crystal & symmetry & system & measured & functional & remark & result \\
\hline
geikielite (MgTiO$_3$) & R-3 & (0001) facet, thickness t = 9.2 Å & - & GGA-PBEsol & - & surface energy σ 1.1 J/m2 \\
Si$_2$CGe(11-20) surface & R3m & thickness t = 5.3 Å & - & revPBE & - & near-Fermi-level density of states (DOS, window half-width ≈ 0.2 eV) 0.464 states/eV per atom \\
Be$_3$ZnS$_2$Se$_2$ & R3m & - & - & GGA-PBEsol & - & Θ$_D$ (elastic) 453.8 K \\
La4S3Se3 & Pmc21 & - & - & PET-OMAD-S+D3(BJ) (machine-learned potential) & - & ΔE$_f$ -2.0 eV per atom \\
orthorhombic PtSi(100) surface & - & thickness t = 5.7 Å & PtSi (Pnma): work function = 5.4 eV (approximate mid-value of reported values) & GGA-PBE & - & work function Φ 5.1 eV \\
Tl-Bi compound TlBi & F-43m & (110) facet, thickness t = 19.4 Å & - & GGA-PBEsol & - & work function Φ 4.2 eV \\
CrS$_2$ (chromium sulfide) & I-42d & (110) facet, thickness t = 9.0 Å & - & PET-OMat-S (machine-learned potential) & - & surface energy σ 0.2 J/m2 \\
LiCdO$_2$ (lithium cadmium oxide) & R-3m & (11-20) facet, thickness t = 8.0 Å & - & GGA-PBEsol & - & nearest-neighbor distance averaged over all atoms 2.032 Å; distance between the top and bottom atomic planes of the slab 6.429 Å; min. internuclear distance 1.880 Å \\
LiSrSb (lithium strontium antimonide) & Pnma & - & a = 8.044, b = 4.816, c = 8.455 Å (diffraction, on the paper's own axes) & LDA & - & unit-cell edge length a 7.860 Å; b 4.740 Å; c-axis lattice parameter 8.252 Å; ρ 4.673 g cm⁻³; nearest-neighbor distance averaged over all atoms 2.938 Å; min. internuclear distance 2.796 Å \\
TaNbP$_2$ (tantalum niobium phosphide) & Imm2 & (100) facet, thickness t = 6.6 Å & - & r²SCAN & - & work function Φ 4.8 eV \\
TaVN2 & Imm2 & (100) surface, 7.1 Å film & - & GGA-PBEsol & - & near-Fermi-level density of states (DOS, window half-width ≈ 0.2 eV) 0.677 states/eV per atom \\
SnSiGe$_2$ & P3m1 & neutral tin-on-germanium antisite (site 1 of 6), 36-atom host supercell, chemical potentials taken from the elemental phases & - & GGA-PBE & doubtful & formation enthalpy 0.0 eV \\
AlGa2BNP3 & Pm & - & - & GGA-PBEsol & - & calculated band gap 0.0 eV \\
InSn & C2/m & (010) surface, 9.9 Å film & - & GGA-PBEsol & - & nearest-neighbor distance averaged over all atoms 3.139 Å; distance between the top and bottom atomic planes of the slab 7.845 Å; min. internuclear distance 3.090 Å \\
RbKCl$_2$ (rubidium potassium chloride) & P4/mmm & substitutional barium impurity at the potassium site, 1-in-8 replacement & - & SevenNet-0 (machine-learned potential) & - & substitution energy -1.7 eV \\
Pb$_5$S$_2$Se$_2$Te(11-20) surface & R-3m & thickness t = 6.5 Å & - & MACE-MPA-0 (machine-learned potential) & - & surface energy σ 0.4 J/m2 \\